Calculated properties

At the PBE+D3 level, ZnO (zinc oxide) (F-43m) (+1.2% (001) biaxial strain) shows a volume per atom of 12.2 Å^3/atom. In experiments on unstrained ZnO (P63mc), the volume is 11.90 Å³/atom (298 K, diffraction).
At the DFT-PBEsol level, gamma AlTi (+2% [110] uniaxial strain, lateral dimensions fixed) shows a theoretical E_g of 0.00 eV. Measurements on unstrained AlTi (phase not stated) find a band gap of 0 eV (metallic, no gap).
At the DFT-PBEsol level, VMo3N4 (vanadium molybdenum nitride) (P-6m2) shows an E_f of -0.73 eV per atom.
At the PET-OMat-S (machine-learned potential) level, AlBNP (P3m1) shows a volume per atom of 11.6 Å^3/atom.
According to DFT-PBEsol, Ga2AlN3 (gallium aluminum nitride) (I-4m2) (+1% (001) biaxial strain) has a bulk modulus B of 186 GPa.
According to DFT-PBE, NbN (niobium nitride) (I41md) has a volume per atom of 10.9 Å^3/atom. Measurements on NbN (Fm-3m) find a volume of 10.47 Å³/atom (diffraction).
At the DFT-PBEsol level, half-Heusler MgLiP (F-43m) shows a minimum optical phonon frequency ω_min at the Γ point (imaginary modes negative) of 307.2 1/cm, an average κ_L at 300 K of 11.04 W/(m·K) and a lattice thermal conductivity (κ_xx + κ_yy + κ_zz)/3 at 300 K with one isotope per element of 11.40 W/(m·K).
According to DFT-PBE, NbMo2B6 (R-3m) has a bulk modulus B of 292 GPa.